Calculated properties

* In2O6SiZn (space group R-3, no. 148), +1% equibiaxial strain in (0001): PET-MAD-S 1.6 (machine-learned potential) volume 11 Å^3/atom
* FeNiO2 (space group C2/m, no. 12), +0.5% axial strain in the [010] direction: RPBE maximum local spin moment 3.455 Bohr magnetons, energy relative to the unstrained structure 0.185 meV per atom, uniaxial normal stress (compression negative) 0.439 GPa
* Sn2GeTe3 (space group P-3m1): optB88-vdW calculated minimum direct energy gap 0.216 eV
* CaCrGeO4 (space group Pnma, no. 62): PBE+U length of lattice vector a 11.31 angstrom, lattice parameter b 6.572 angstrom, lattice parameter c 5.227 angstrom
* Ba3SrO4 (space group Pm-3m): LDA volume 20 Å^3/atom
* C3Co6Dy2Fe11 (space group R-3m, no. 166): PBE ΔE_f -0.1 eV per atom
* Mo4S3Se5 (space group P3m1, no. 156), +0.8% equibiaxial strain in (0001): PBE+D3(BJ) length of lattice vector a 3.255 angstrom, lattice parameter c 24.89 angstrom, density 6.361 g/cm3, avg. NN distance r_NN 2.471 angstrom, smallest first-neighbour distance of molybdenum 2.414 angstrom, largest Mo–ligand distance in the first coordination shell 2.532 angstrom
* cuprite (red copper oxide): r2SCAN volume 13 Å^3/atom; vs observed: volume = 12.97 Å³/atom (diffraction)
* ScAlO3 (scandium orthoaluminate) (space group R3m, no. 160): PBE effective mass of electrons 1.65 m0
* C6Si5Zr (space group P31m, no. 157): PET-OMAD-S+D3(BJ) (machine-learned potential) (remark: without LO-TO splitting) maximum zone-center phonon frequency (no LO-TO splitting) 911 cm^-1
* C2NbTa (space group R-3m, no. 166): r2SCAN+rVV10 (remark: doubtful: it includes the strain energy of another functional's geometry) ΔE_f -0.7 eV per atom
* GaAlN2 (space group P3m1), +0.5% biaxial strain in the (0001) plane: PBEsol volume 11 Å^3/atom